Within LAK, orthorhombic VPbO$_{4}$ [Cmmm] (at the lattice parameters of VSnO$_{4}$) is found to have a net magnetic moment μ of 0.2 Bohr magnetons per atom.
trigonal Al$_{4}$PAs$_{2}$Sb [P3m1] was studied in DFT (LDA), where its harmonic mean of the directional hole effective masses equals 0.276 m_e.
Within DFT (PBEsol), tetragonal ZrAgGe [I4/mmm] (under uniaxial strain of +0.5% in the [110] direction) is found to have an a-axis lattice constant of 3.885 Å, a length of lattice vector c of 14.28 Å, a mass density of 8.375 g/cc, an average nearest-neighbor distance of 2.720 Å, a minimum distance from Ge to its nearest neighbors of 2.710 Å and a distance from germanium to the furthest atom in its first coordination sphere of 2.798 Å.
monoclinic In$_{2}$Ga$_{3}$AlN$_{6}$ [Cm] was studied in DFT (PBE), where its m$_{e}$* equals 0.12 m_e.
Within BLYP, Cs$_{2}$AgSbCl$_{6}$ double perovskite (strained +1.8% in shear between [110] and [001]) is found to have a calculated electronic band gap of 1.5 eV.
Within DFT (LDA), trigonal Zr$_{10}$SiAsSb$_{6}$ [P$\bar{3}$1m] (under uniaxial strain of +2% in the [0001] direction) is found to have a DOS within ~0.4 eV of E$_{F}$ of 0.506 states/eV per atom, an E$_{strain}$ of 4.310 meV per atom and an applied uniaxial stress (σ > 0 for tension) of 3.253 GPa.
Within PET-MAD-S 1.6 (machine-learned potential), cubic LuB$_{6}$ [Pm$\bar{3}$m] is found to have a Hill shear modulus of 63.06 GPa, a polycrystalline Young's modulus (Hill) of 168.3 GPa, an elastic stiffness constant C$_{11}$ of 433.5 GPa, an elastic stiffness constant C$_{12}$ of 37.02 GPa, an elastic stiffness constant C$_{44}$ of 21.75 GPa and a ν$_{H}$ of 0.334.
Within DFT (r2SCAN), orthorhombic CaTiO$_{3}$ [Pnma] (ε$_{biax}$ = -1% in the (001) plane) is found to have a harmonic mean of the directional hole effective masses of 0.756 m_e, an E$_{strain}$ of 2.731 meV per atom and a mean in-plane stress σ$_{∥}$ (positive = tensile) of -3.689 GPa.
Within DFT (LDA), TiAl [P-6m2] (+1% biaxial strain in the (0001) plane) is found to have a volume of 16 Å³ per atom.
BAs [P63/mmc] was studied in r2SCAN+rVV10, where its volume equals 18 Å³ per atom. Experimentally, BAs (F-43m) has a volume of 13.63 Å³/atom (diffraction).
Within DFT (PBEsol), ScInN2 [R-3m] is found to have a harmonic mean of the directional hole effective masses of 0.403 m_e, a Hill shear modulus of 110.2 GPa, a polycrystalline Young's modulus (Hill) of 278.5 GPa, an elastic stiffness constant C$_{11}$ of 384.6 GPa and an elastic stiffness constant C$_{12}$ of 114.1 GPa.
orthorhombic Nb$_{3}$CN$_{2}$ [Immm] was studied in DFT (r2SCAN) (remark: doubtful: it includes the strain energy of another functional's geometry), where its energy difference ΔE with respect to the Pmmn ordered configuration equals -19.59 meV per atom.
rhombohedral Zr$_{2}$Rh$_{2}$BiSb [R3m] (under uniaxial strain of +0.5% in the [0001] direction) was studied in DFT (PBE), where its E$_{strain}$ equals 0.232 meV per atom and its applied uniaxial stress (σ > 0 for tension) equals 0.734 GPa.
Within DFT (PBE), rhombohedral BaBi$_{2}$HfO$_{6}$ [R32] is found to have an E$_{form}$ of -1.9 eV/atom.
Within PET-OMat-S (machine-learned potential), TaVMoC2 [R3m] is found to have an E$_{form}$ of -0.4 eV/atom.
YTaO4 [C2/m] was studied in DFT (PBEsol), where its mean Y-site bond distance (CN = 6) equals 2.256 Å.
Within HSE06@PBE, Sn2Cd4Se3Te3 [P3m1] is found to have a calculated smallest direct gap of 1.024 eV.
Na4PbCTe [R3m] was studied in DFT (PBE), where its E$_{form}$ equals 0.1 eV/atom.
rhombohedral BiAsSe$_{2}$Te [R3m] was studied in r2SCAN+D3(BJ) (remark: doubtful: it includes the strain energy of another functional's geometry), where its E$_{form}$ equals -0.1 eV/atom.
α′-CoFe was studied in DFT (PBEsol), where its volume equals 11 Å³ per atom. Experiment gives CoFe (Pm-3m) a volume of 11.66 Å³/atom (diffraction).
tetragonal Al$_{3}$As$_{2}$Sb [I$\bar{4}$m2] was studied in DFT (PBEsol), where its Hill shear modulus equals 34.99 GPa, its polycrystalline Young's modulus (Hill) equals 89.04 GPa, its elastic stiffness constant C$_{11}$ equals 119.3 GPa, its elastic stiffness constant C$_{12}$ equals 27.83 GPa and its elastic stiffness constant C$_{13}$ equals 49.28 GPa.
Within DFT (LDA), trigonal ordered Cd$_{0.5}$Hg$_{0.5}$Te [P3m1] (ε$_{biax}$ = +0.5% in the (0001) plane) is found to have a lowest q = 0 optical phonon frequency ν$_{opt}$ (minus sign if imaginary) of 22.55 cm⁻¹.
tetragonal NbWO$_{4}$ [I$\bar{4}$m2] was studied in DFT (PBE), where its calculated electronic band gap equals 0.0 eV.
Within PET-OMat-S (machine-learned potential), trigonal LuInGa$_{2}$O$_{6}$ [P$\bar{3}$m1] (ε$_{biax}$ = -1% in the (0001) plane) is found to have a lowest q = 0 optical phonon frequency ν$_{opt}$ (minus sign if imaginary) of 75.47 cm⁻¹.
hexagonal TaTi$_{2}$C$_{2}$Si [P$\bar{6}$m2] (uniaxially strained by +1.6% along [11$\bar{2}$0], zero transverse strain) was studied in SevenNet-0 (machine-learned potential), where its E$_{strain}$ equals 3.029 meV per atom and its applied uniaxial stress (σ > 0 for tension) equals 4.807 GPa.
Within DFT (r2SCAN), orthorhombic CoAl [Pnma] is found to have a DOS within ~0.2 eV of E$_{F}$ of 0.814 states/eV per atom, a spin polarization near E$_{F}$ of -61.12 % and a largest on-site spin moment of 0.980 μB.
Within SCAN, orthorhombic PbSnSbCl [Amm2] (remark: doubtful: it includes the strain energy of another functional's geometry) is found to have an E$_{form}$ of -0.3 eV/atom.
orthorhombic ZnTiO$_{3}$ [Pna2$_{1}$] (ε$_{biax}$ = +3% in the (001) plane) was studied in DFT (PBE) (remark: doubtful), where its minimum distance from Zn to its nearest neighbors equals 2.009 Å and its distance from zinc to the furthest atom in its first coordination sphere equals 2.156 Å.
hexagonal SnMoS$_{2}$Se$_{2}$ [P$\bar{6}$m2] (ε$_{biax}$ = +2% in the (0001) plane) was studied in rev-vdW-DF2, where its E$_{strain}$ equals 9.849 meV per atom and its mean in-plane stress σ$_{∥}$ (positive = tensile) equals 3.677 GPa.
Within DFT (PBEsol), hexagonal GaAlCO [P6$_{3}$mc] is found to have a bulk modulus K of 183 GPa.
Within HSEsol, trigonal In$_{2}$GaAs$_{3}$ [P3m1] is found to have a calculated electronic band gap of 0.3 eV.
Within DFT (r2SCAN), trigonal In$_{6}$N$_{5}$P [P3m1] (ε$_{biax}$ = +1.6% in the (0001) plane) is found to have an a-axis lattice constant of 3.691 Å, a length of lattice vector c of 17.69 Å, a mass density of 6.284 g/cc, an average nearest-neighbor distance of 2.203 Å, a minimum distance from P to its nearest neighbors of 2.445 Å and a distance from phosphorus to the furthest atom in its first coordination sphere of 2.580 Å.